[DFT (PBEsol)] rhombohedral AgCl (silver monochloride) in R3m, (11-20) facet, 8.4 Å thick (remark: doubtful: the cells may differ in a second way, such as a distortion that only some of them made, so their differences needn't come from the stated change): surface energy = 0.07 J/m²
[MACE-MPA-0 (machine-learned potential)] tetragonal CoTi4(100) slab in I4/m, 14.0 Å thick: surface energy = 2.09 J/m²
[rVV10] monoclinic ordered Hf0.6Zr0.4Se2 in C2/m: bulk modulus = 36 GPa
[DFT (r2SCAN)] tetragonal EuBa3H4Cl4 in I4mm: electron effective mass = 0.56 electron masses
[r²SCAN+SOC] Ti4Pt3NiGe4 in P-4m2, As substituting for Ge (4-fold site), 1 in 16 (remark: doubtful: it includes the strain energy of another functional's geometry): substitution energy = 0.47 eV
[TPSS] monoclinic PdPtSe4 in C2/m: theoretical band gap = 0.00 eV
[SevenNet-l3i5 (machine-learned potential)] cubic Sr2NF (strontium nitride fluoride) in Fd-3m, (001) facet, 7.9 Å thick: surface energy = 0.43 J/m²
[hybrid DFT (HSE06)] tetragonal NiZrSi(001) slab in P4/nmm, 12.7 Å thick (remark: doubtful: it includes the strain energy of another functional's geometry): surface energy = 1.73 J/m²
[DFT (r2SCAN)] HfSeTe in F-43m: formation energy = -1.24 eV per atom
[PBEsol+DMFT] tetragonal Fe5CrV in I4mm: largest lasting moment of a d shell in the paramagnet = 2.010 μB, largest instantaneous moment of a d shell = 2.446 μB
[DFT (r2SCAN)] orthorhombic NiScMg(001) slab in Cmcm, 9.4 Å thick: density of states within about 0.2 eV of the Fermi level = 0.797 states/eV per atom
[hybrid DFT (HSE06)] orthorhombic SnZrHf(100) slab in Pnma, 11.7 Å thick: work function = 3.65 eV
[DFT (LDA)] BaPd2Au in R-3m, (10-10) surface, 8.0 Å film: density of states within about 0.2 eV of the Fermi level = 0.463 states/eV per atom
[DFT (r2SCAN)] monoclinic Bi6AuPt in C2/m, neutral Pt vacancy, 32-atom simulation cell: density of states within about 0.4 eV of the Fermi level = 0.458 states/eV per atom
[Stillinger-Weber (force field)] HgZn2S2Te in P3m1: elastic constant C44 = 21.82 GPa, Poisson's ratio (Hill average) = 0.360
[DFT (PBEsol)] cubic Fe3Ge in Fm-3m, Ca substitutional on Fe (next to 4 Fe and 4 Ge), on 1 of 24 sublattice sites: density of states within about 0.4 eV of the Fermi level = 0.901 states/eV per atom, spin polarisation near the Fermi level = -8.53 %, net spin moment of the cell = 40.51 μB, largest spin moment on one atom = 2.519 μB
[DFT (r2SCAN)] orthorhombic HfInAgS3(010) slab in Cmcm, 22.5 Å thick: ionization energy = 5.02 eV
[DFT (r2SCAN)] FeLiSi2O6 pyroxene in C2/c (remark: not the ground state): largest spin moment on one atom = 4.051 μB
[DFT (PBEsol)] Zr2Ge, slab model of the (100) surface, ~10 Å thick, outermost Zr replaced by Sc: mean distance to the nearest neighbour = 2.758 Å, height between the outermost atoms = 8.524 Å, distance from a replaced site to the nearest atom of the rest of the film = 2.769 Å
[WC] monoclinic Pb5SSe2Te2(010) slab in C2/m, 8.8 Å thick: electron affinity = 3.50 eV
[PET-OMat-S (machine-learned potential)] tetragonal Ni2RhFe in I4/mmm: formation energy = -0.04 eV per atom
[DFT (PBEsol)] orthorhombic NiLu(010) slab in Pnma, 8.0 Å thick: density of states within about 0.2 eV of the Fermi level = 0.721 states/eV per atom
[hybrid DFT (HSE06)] monoclinic BiCu2Ba2S5(010) slab in C2/m, 6.0 Å thick (remark: doubtful: it includes the strain energy of another functional's geometry): surface energy = 0.60 J/m²
[r²SCAN+D4] tetragonal In2CuAsSe2(100) slab in I-4m2, 8.4 Å thick: ionization energy = 4.75 eV
[DFT (PBEsol)] orthorhombic SnCdKCs in Amm2, neutral Cs vacancy, 32-atom supercell, referenced to the pure elements: formation energy = 1.23 eV
[DFT (LDA)] orthorhombic WHfSi in Pnma, Ir substitutional on W, on 1 of 8 sublattice sites: density of states within about 0.4 eV of the Fermi level = 0.487 states/eV per atom
[HSE06+D3(BJ)] SiP in P-3m1: theoretical widest gap near the Fermi level = 0.995 eV, theoretical gap between filled and empty levels = 0.995 eV; vs experimental value: SiP (Cmc21): band gap 1.71 eV
[PET-OMat-S (machine-learned potential)] trigonal La3Se2S in P-3m1, neutral Kr at an interstitial site, 24-atom supercell, referenced to the pure elements: formation energy = 3.97 eV
[r²SCAN+rVV10] tetragonal ZnNiPt2 in P4/mmm, Ag substitutional on Ni, on 1 of 8 sublattice sites (remark: doubtful: it includes the strain energy of another functional's geometry): substitution energy = -0.20 eV
[DFT (r2SCAN)] cubic CaHe2ZrF6(110) slab in Fm-3m, 9.0 Å thick: surface energy = 0.62 J/m²
[DFT (PBEsol)] Ca4MgSe5 in R-3m, neutral Se vacancy (site 2 of 3), 40-atom cell, from the pure elements: formation energy = 4.55 eV
[DFT (r2SCAN)] MnCo3Ga4 in P4/mmm, (110) surface, 9.9 Å film: surface energy = 1.41 J/m²